When ZnAlNO (Pca21) is calculated with DFT-PBEsol, the Debye temperature (elastic) is 605.9 K.
We ran PBEsol+DMFT on Co substituting for Pt (next to 3 Pt and 3 Te) in mitrofanovite Pt3Te4 (R-3m) (1 in 12) and found that its maximum dynamically screened moment of a d shell in the paramagnetic state is 0.384 Bohr magnetons and its maximum short-time (τ = 0) d-shell moment is 1.426 Bohr magnetons.
When Ni4CuAl5(110) surface (P4/mmm, tetragonal) (t_film = 8.2 Å) is calculated with DFT-PBEsol, the workfunction is 4.78 eV.
When ScGeSe (P4/nmm, tetragonal) is calculated with DFT-PBEsol (remark: doubtful), the density of states N(E) averaged over approximately E_F ± 0.4 eV is 0.388 states/eV per atom.
When Mg8Sn2Se5STe4 (Pm, monoclinic) is calculated with SevenNet-0 (machine-learned potential), the atomic volume is 24.2 Å3/atom.
When neutral Cu_Pt (site 3 of 4) in WPt9Cu2 (P4/mmm, tetragonal) (48-atom host supercell) is calculated with DFT-PBEsol, the density of states N(E) averaged over approximately E_F ± 0.4 eV is 0.898 states/eV per atom.
We ran optB88-vdW on the (100) surface of BaZn2AsSb (P4/nmm) (9.7 Å film) (remark: doubtful) and found that its density of states N(E) averaged over approximately E_F ± 0.2 eV is 0.357 states/eV per atom.
When In8P3As4Sb (R3m, rhombohedral) is calculated with DFT-r2SCAN, the a-axis lattice constant is 4.303 angstrom and the c is 84.52 angstrom.
When In2SiS (P-4m2) is calculated with DFT-r2SCAN, the incompressibility is 55 GPa.
When CrRu3(100) surface (Imm2, orthorhombic) (t_film = 4.0 Å) is calculated with HISS, the workfunction is 4.24 eV.
When the (010) surface of FeTi2Si2 (C2/m) (3.7 Å film) is calculated with DFT (LDA), the density of states N(E) averaged over approximately E_F ± 0.2 eV is 0.981 states/eV per atom.
When Sn5Ge5Si2 (Pm) is calculated with DFT (LDA), the density of states N(E) averaged over approximately E_F ± 0.4 eV is 0.081 states/eV per atom.
We ran SevenNet-0 (machine-learned potential) on Mg3Zr2 (R-3m) and found that its ΔE_f is 0.05 eV per atom.
When FeRh2Al3 (P4/mmm, tetragonal) is calculated with v2-sregTM, the density of states N(E) averaged over approximately E_F ± 0.2 eV is 0.402 states/eV per atom.
When the (010) surface of Ba2CaUO6 (P21/c) (9.1 Å film) is calculated with DFT-r2SCAN, the surface formation energy is 1.15 J m-2.
We ran DFT-r2SCAN on LaSc5Zn4(101) surface (P4/mmm, tetragonal) (t_film = 13.1 Å) and found that its average nearest-neighbor distance is 2.887 angstrom, its film thickness t from the outermost nuclear positions is 12.25 angstrom and its shortest interatomic contact is 2.754 angstrom.
We ran PBEsol+DMFT on Ru_Ir in Ir2CuZn5 (I4/mmm, tetragonal) (site fraction 1/8) and found that its maximum dynamically screened moment of a d shell in the paramagnetic state is 0.120 Bohr magnetons and its maximum short-time (τ = 0) d-shell moment is 1.323 Bohr magnetons.
We ran DFT-r2SCAN on ZrTi3MoC4 (Cm, monoclinic) and found that its mean Ti–neighbor distance (5 nearest neighbors) is 2.187 angstrom and its mean Zr–neighbor distance (5 nearest neighbors) is 2.245 angstrom.
We ran PBEsol+D3(BJ) on BaAuZnGa2(100) surface (I-4m2, tetragonal) (t_film = 4.6 Å) and found that its density of states N(E) averaged over approximately E_F ± 0.2 eV is 0.629 states/eV per atom.
We ran DFT-HSE06 on Sr2CdTeO6 (C2/m, monoclinic) and found that its ΔE_f is -1.98 eV per atom.
When AlGa5P4As2 (Cm) is calculated with SOGGA, the calculated E_g is 1.14 eV.
When UPtSn(10-10) surface (P-62m, hexagonal) (t_film = 6.3 Å) is calculated with PBEsol+D3(BJ)-ATM, the density of states N(E) averaged over approximately E_F ± 0.2 eV is 2.490 states/eV per atom and the spin polarization near E_F is 71.77 %.
We ran r2SCAN-L on Ba2SrCaSe3S (Pm, monoclinic) (remark: doubtful) and found that its m_e* is 0.45 mₑ.
When CuAl2-type iron digermanide is calculated with r2SCAN+rVV10, the density of states N(E) averaged over approximately E_F ± 0.4 eV is 0.400 states/eV per atom, the spin polarization near E_F is -5.78 % and the largest atomic spin magnetic moment is 2.006 Bohr magnetons. In experiments on it, the ordered moment is 1.2 μB (tetragonal Al2Cu type, for Fe).